First-principles data

According to r2SCAN meta-GGA, Al₂InSb₃ in Cmc2₁ has an energy of formation of -0.26 eV per atom. Experimentally, AlO3Sc (perovskite, Pnma) has a density of 4.28 g/cm³. At the r2SCAN meta-GGA level, AlO₃Sc in R3̄ shows a density of 3.97 g/cm³, an energy above competing phases of 70 meV/atom and a cohesive energy of 6.74 eV/atom. According to r2SCAN meta-GGA, a neutral O monovacancy (V_O) in InO₃Sc in Ibca has a change of the net moment by a vacancy of 0.00 μB. According to r²SCAN+D4, PtTe₂ in P3̄m1 has a net moment of 0.00 μB per atom. At the r²SCAN+rVV10 level, spinel In₂MgSe₄ shows a shear modulus of 21 GPa and a Young's modulus of 57 GPa. At the r2SCAN meta-GGA level, CN₃Zr₆ in R3 shows a bulk modulus of 200 GPa. At the r2SCAN meta-GGA level, the (101) surface plane of Ga₂SeSi in I4̄2d (remark: may be polar) shows a surface energy of 0.85 J/m². At the an estimate of Ce³⁺'s light (PBEsol ΔSCF and a learned potential's force constants) level, CaNaO₄P in Pnma shows an estimated Stokes shift of Ce³⁺ of 0.36 eV and an estimated width of each of Ce³⁺'s two emission bands at 300 K of 240 meV. According to r²SCAN+rVV10, the (110) surface plane of ordered BeTe₀.₅Se₀.₅ in Pmc2₁ has a surface energy of 0.54 J/m². At the r²SCAN+U level, Ba₅Fe₅O₄₈S₁₂Tl₂ in P1̄ (remark: the magnetic order is undecided) shows a largest atomic moment of 3.50 μB, a magnetisation of 0.05 T and a lead of parallel spins over the best other order of 0.0 meV per magnetic atom. According to r²SCAN+rVV10, the (100) surface plane of CdO₆Sr₂W in P2₁/c (remark: perhaps lowered by a distortion) has a surface energy of 1.19 J/m². According to r²SCAN+rVV10, Sb₄Se₆Te₃ in P3̄m1 has a volume of 31.0 Å³ per atom. As measured, SnP3 (R-3m) has a density of 4.1 g/cm³ (273 K). According to r²SCAN+rVV10, SnP3 in R-3m has a density of 4.21 g/cm³, an energy above competing phases of 5 meV/atom, a cohesive energy of 3.57 eV/atom and a states at Fermi level of 0.22 per eV per atom. At the r2SCAN meta-GGA level, BeP₂Rb₂Zn in Pmma shows a net moment of 0.00 μB per atom. According to r2SCAN meta-GGA, Hf2SnGeO8 in I-42m has a shear modulus of 66 GPa and a Young's modulus of 181 GPa. At the r2SCAN meta-GGA level, the (010) surface plane of H₂S₂Zn in Fdd2 shows an ionization potential of 6.83 eV.